{"formula": "4H-ZnS(10-10)", "sg": "P63mc", "case": "16.7 Å thick layer", "xc": "DFT (PBE)", "VBM depth below vacuum [eV]": 5.82, "experiment": "ZnS (phase not stated): ionisation energy 7.5 eV (photothreshold)"}
{"formula": "rutile (TiO2)", "case": "(110) face, 13.0 Å thick layer", "xc": "r2SCAN+rVV10", "VBM depth below vacuum [eV]": 7.80, "experiment": "ionisation energy 7.67 eV (single crystal, (110) face, UPS work function plus XPS valence-band edge)"}
{"formula": "Mo2S3Se", "sg": "Pmn21", "case": "sheet, 2 layers", "xc": "PBE+D3(BJ)", "remark": "doubtful", "VBM depth below vacuum [eV]": 5.67}
{"formula": "TlScS2(11-20)", "sg": "P63/mmc", "case": "3.8 Å thick layer", "xc": "DFT (r2SCAN)", "electron affinity (EA) [eV]": 3.07}